Calculated properties

L12 Fe3Ga was studied in HSE (remark: doubtful: it includes the strain energy of another functional's geometry), where its E_f equals -0.11 eV/atom.
Within MN12-SX, CsGaTe2 [Ama2] ([100]–[001] shear strain: +1.5%) is found to have a calculated minimum direct energy gap of 2.017 eV.
Within HSE, Tl2VSCl5 [I4mm] ((001) plane strained biaxially by +1%) is found to have a calculated E_gap of 2.03 eV.
Within PET-OMat-S (machine-learned potential), B2PAs [P3m1] ((0001) plane strained biaxially by +1.2%) is found to have a cell volume per atom of 13.2 A^3/atom.
CrCdO6I [P312] was studied in GGA-PBEsol, where its cell volume per atom equals 12.1 A^3/atom.
Ta11Cr [Cmmm] was studied in PET-OMat-S (machine-learned potential), where its bulk modulus B_0 equals 189 GPa.
Rb2NbBr2I4 [I4/mmm] was studied in vdW-DF3-opt2, where its E_f equals -1.37 eV/atom.
Within r2SCAN+D3(BJ), CI4 [C2/c] (under 8 GPa) is found to have a calculated minimum direct energy gap of 0.986 eV.
Within WC, Fe4PtAl5 [P4/mmm] is found to have a magnetization M of 0.19 μ_B/atom.
Ti5VAg8 [Cmmm] was studied in BEEF-vdW (remark: not the ground state), where its magnetization M equals 0.15 μ_B/atom.
RbMnAs [P4/nmm] was studied in PBEsol+DMFT (remark: doubtful: this method may have relaxed the cell to another structure than the given one), where its highest long-lived on-site d-electron moment in the paramagnetic (PM) phase equals 4.329 μ_B and its highest instantaneous on-site magnetic moment of the d electrons equals 4.415 μ_B.
Co4Pt5Cu [P4/mmm] ((001) plane strained biaxially by +2%) was studied in GGA-PBEsol, where its strain along the (001) plane normal equals -2.411 %.
Zn6GeO8 [Fm-3m] (under 6 GPa) was studied in PBEsol+SOC, where its electronic density of states near the Fermi level (within about 0.4 eV) equals 0.216 states/eV per atom.
Pt2NiZn [Pmmm] (antiferromagnetic order between adjacent (100) planes) was studied in r²SCAN, where its electronic density of states near the Fermi level (within about 0.4 eV) equals 0.751 states/eV per atom, its max. atomic spin moment m_s equals 0.931 μ_B and its energy with respect to the ferromagnetically initialized state equals 67.86 meV per Ni atom.
Within PET-MAD-S 1.6+D3(BJ) (machine-learned potential), PN2Cl5 [P1] is found to have an E_f of -0.60 eV/atom.
C6H6S6 [P21/c] (+2.4% uniaxial strain along [010]) was studied in r2SCAN+D4, where its cell volume per atom equals 13.6 A^3/atom. In the lab, unstrained C6H6S6 (P21/c) shows a volume of 13.81 Å³/atom (293 K, diffraction).